First-principles data

With rigid-ion Morse (force field), we obtain for trigonal Ba3Zr2SnO9 [P-3m1] a bulk modulus of 170 GPa.
With DD-RSH-CAM, we obtain for N2O [Pnma] (at 2 GPa) a calculated smallest direct gap of 10.90 eV.
Calculations on orthorhombic Ge2Sn5C [Amm2] with PET-MAD-S 1.6 (machine-learned potential) yield a volume of 27.0 Å³ per atom.
In the lab, Bi0.5Na0.5TiO3 (rhombohedral perovskite, R3c) shows a band gap of 3.3 eV. Calculations on NaBiTi2O6 [P4mm] with HSE06 yield a calculated smallest direct gap of 4.304 eV.
Calculations on rhombohedral Ti2PdAl3 [R-3m] (at the lattice parameters of Zr2PdAl3) with MS1 yield a magnetic moment of 0.42 μB per atom.
With PET-OMAD-S (machine-learned potential), we obtain for rhombohedral Ti2Pt2GeSi [R3m] an elastic constant C44 of 56.90 GPa, a Poisson's ratio (Hill average) of 0.327, a longitudinal speed of sound in a polycrystal of 5.093 km/s, a transverse speed of sound in a polycrystal of 2.580 km/s and an elastic Debye temperature of 335.3 K.
Calculations on cubic LiTiRhPb [F-43m] (at 2.5 GPa) with r²SCAN yield a lattice constant a of 6.317 Å, a density of 9.617 g/cm³, a mean distance to the nearest neighbour of 2.735 Å, a shortest distance from Li to its first shell of neighbours of 2.735 Å, a longest distance from Li to its first shell of neighbours of 2.735 Å and a change in volume of -1.861 %.
With PET-OMat-S (machine-learned potential), we obtain for tetragonal IrRhPt4Al6 [I4/mmm] a volume of 14.5 Å³ per atom.
With r²SCAN, we obtain for Rh5Co [P4/mmm] (at 6 GPa) (remark: doubtful) a volume of 13.1 Å³ per atom.
Calculations on tetragonal KRbRuO2Cl4 [I-4m2] with MACE-MPA-0 (machine-learned potential) yield a formation energy of -1.30 eV per atom.
Calculations on B5P3AsSb [R3m] with HSE06 yield a calculated smallest direct gap of 2.313 eV.
Calculations on monoclinic Ga3In2As4Sb [Cm] with r²SCAN yield a lowest optical phonon at the zone centre (negative if imaginary) of 50.99 cm⁻¹.
Calculations on tetragonal LaScO2Te [I4mm] with SCAN+rVV10 yield a volume of 19.1 Å³ per atom.
With rVV10, we obtain for hexagonal SnZnO2 [P6_3mc] an electron effective mass of 0.19 electron masses.
Calculations on tetragonal MgPt2Al [P4/mmm] with HISS yield an elastic constant C13 of 119.1 GPa, an elastic constant C33 of 244.9 GPa, an elastic constant C44 of 84.25 GPa, a Poisson's ratio (Hill average) of 0.285, a longitudinal speed of sound in a polycrystal of 4.685 km/s and a transverse speed of sound in a polycrystal of 2.567 km/s.
With PET-OMat-S (machine-learned potential), we obtain for Y3AuNiCuAl3 [P-6] a lowest optical phonon at the zone centre (negative if imaginary) of 86.17 cm⁻¹.
Calculations on tetragonal MgGeP2 [I-42d] (+2.4% strain along the [001] axis, no transverse cell relaxation) with r²SCAN+D3(BJ) yield a lowest optical phonon at the zone centre (negative if imaginary) of 115.2 cm⁻¹, a mean electronic relative permittivity of 8.428 and a long-wavelength refractive index (mean over directions) of 2.903.
With EAM (force field), we obtain for rhombohedral TaMo6 [R-3m] (ε_biax = +2% in the (0001) plane, all other strains zero) a lowest optical phonon at the zone centre (negative if imaginary) of 130.3 cm⁻¹.
With Tersoff (force field), we obtain for 2H-GaAs (under biaxial strain of -3% in the (11-20) plane) an energy relative to the unstrained cell of 16.93 meV/atom and a mean in-plane stress, positive in tension of -3.864 GPa.
Calculations on tetragonal TaPd [P4/nmm] with RPA@r²SCAN yield a formation energy of -0.39 eV per atom.
Calculations on monoclinic NiCo5 [P2/m] (at the lattice parameters of NiCu5) with GGA-PBEsol yield a magnetic moment of 1.50 μB per atom.
With HSE06, we obtain for orthorhombic SrCu2GaSn [Imm2] a formation energy of -0.29 eV per atom.
With MACE-MPA-0 (machine-learned potential), we obtain for rhombohedral ZrV2N3 [R32] an elastic constant C44 of 99.03 GPa, a Poisson's ratio (Hill average) of 0.283, a longitudinal speed of sound in a polycrystal of 7.679 km/s, a transverse speed of sound in a polycrystal of 4.224 km/s and an elastic Debye temperature of 654.8 K.
With r²SCAN, we obtain for RbScSe2 [P-3m1] an electron effective mass of 0.78 electron masses.